First-principles data

## Ge3Si7 [R3m], -0.75% biaxial strain in the (0001) plane
Tersoff (force field) results
remark: without LO-TO splitting
ω_max(Γ): 527 cm-1
observed: Ge3Si7 (alloy, Fd-3m): highest zone-centre phonon = 499 cm⁻¹ (film, Raman)

## Sr2Zn2O2SeTe [P3m1]
GGA-PBEsol results
remark: without LO-TO splitting
ω_max(Γ): 579 cm-1

## LiCdPS4 [I-4]
r2SCAN meta-GGA results
remark: without LO-TO splitting
ω_max(Γ): 549 cm-1

## orthorhombic Ag2GeS2Te [Imm2]
PET-OMat-S (machine-learned potential) results
remark: without LO-TO splitting
ω_max(Γ): 364 cm-1

## tetragonal MnCoSi4 [P4/mmm], lattice parameters set to MnOsSi4 values
MACE-MPA-0 (machine-learned potential) results
remark: without LO-TO splitting
ω_max(Γ): 380 cm-1

## orthorhombic Cs2AuAs [Cmcm]
AM05 results
remark: without LO-TO splitting
ω_max(Γ): 202 cm-1

## monoclinic ordered Y3Al0.5Ga0.5Se2 [C2/m], (001) biaxial strain, ε = +1%
GGA-PBEsol results
remark: without LO-TO splitting
ω_max(Γ): 295 cm-1

## cubic BaMoO3
PET-OMat-S (machine-learned potential) results
remark: without LO-TO splitting
ω_max(Γ): 473 cm-1

## tetragonal HfTi2AlB [P4/mmm], lattice parameters set to HfTi2InB values
BEEF-vdW results
remark: without LO-TO splitting
ω_max(Γ): 661 cm-1

## Hf2GaSb3 [P-4m2]
DFT-LDA results
remark: without LO-TO splitting
ω_max(Γ): 205 cm-1

## cubic TiIrBi [F-43m]
r2SCAN meta-GGA results
remark: without LO-TO splitting
ω_max(Γ): 204 cm-1

## monoclinic ordered AlP0.4As0.6 [C2]
r2SCAN meta-GGA results
remark: without LO-TO splitting
ω_max(Γ): 423 cm-1

## cubic MoFeCoPb [F-43m]
r2SCAN meta-GGA results
remark: without LO-TO splitting
ω_max(Γ): 195 cm-1

## orthorhombic P2Se5 [Fdd2]
r2SCAN meta-GGA results
remark: without LO-TO splitting
ω_max(Γ): 399 cm-1

## rhombohedral Hf3S2SeTe3 [R3], -3% biaxial (0001) strain at constant perpendicular cell length
r2SCAN+D3(BJ) results
remark: without LO-TO splitting
ω_max(Γ): 298 cm-1

## orthorhombic Ag2HgSnSe2Te2 [Fmm2]
r2SCAN meta-GGA results
remark: without LO-TO splitting
ω_max(Γ): 205 cm-1

## trigonal ZrSn2S2Se4 [P3m1]
r2SCAN+rVV10 results
remark: without LO-TO splitting
ω_max(Γ): 335 cm-1

## rhombohedral Hf3Al2B4 [R32], under uniaxial strain of -0.8% in the [1-100] direction
GGA-PBEsol results
remark: without LO-TO splitting
ω_max(Γ): 770 cm-1

## Li2NaInCl6 [R3], -0.8% biaxial strain in the (10-10) plane
HSE06 hybrid DFT results
remark: without LO-TO splitting
ω_max(Γ): 281 cm-1

## cubic YLaPdCu [F-43m]
SevenNet-0 (machine-learned potential) results
remark: without LO-TO splitting
ω_max(Γ): 117 cm-1

## SnGe3C2 [P3m1], at 2.5 GPa
GGA-PBEsol results
remark: without LO-TO splitting
ω_max(Γ): 652 cm-1

## rhombohedral ordered Cd0.6Hg0.4Se0.2Te0.8 [R3m]
SevenNet-0 (machine-learned potential) results
remark: without LO-TO splitting
ω_max(Γ): 146 cm-1

## monoclinic Al4N3P [Pm], +3% biaxial (001) strain at constant perpendicular cell length
r2SCAN meta-GGA results
remark: without LO-TO splitting
ω_max(Γ): 685 cm-1

## trigonal Rb6OTe2 [P-3m1], lattice parameters set to Cs6OTe2 values
GGA-PBEsol results
remark: without LO-TO splitting
ω_max(Γ): 232 cm-1

## tetragonal Rb2Mg2AsBi [P4mm]
PET-OMat-S (machine-learned potential) results
remark: without LO-TO splitting
ω_max(Γ): 251 cm-1

## Ga2PN [P4/mmm]
HSE06 hybrid DFT results
remark: without LO-TO splitting
ω_max(Γ): 385 cm-1

## Cd3Mg3S2Se4 [P3m1]
r2SCAN meta-GGA results
remark: without LO-TO splitting
ω_max(Γ): 334 cm-1

## rhombohedral ordered Ga0.8Al0.2Sb [R3m]
GGA-PBEsol results
remark: without LO-TO splitting
ω_max(Γ): 320 cm-1

## tetragonal InBi [P4/nmm]
GGA-PBEsol results
remark: doubtful: it relaxed to a cell whose proportions differ from the given one's by over 8%; without LO-TO splitting
ω_max(Γ): 121 cm-1

## fluorite-type AuIn2, under uniaxial strain of -0.8% in the [111] direction
HSE06 hybrid DFT results
remark: without LO-TO splitting
ω_max(Γ): 120 cm-1

## zinc-blende BeS [F-43m]
GGA-PBEsol results
remark: without LO-TO splitting
ω_max(Γ): 576 cm-1

## CsCd2 [Imma]
GGA-PBEsol results
remark: without LO-TO splitting
ω_max(Γ): 90 cm-1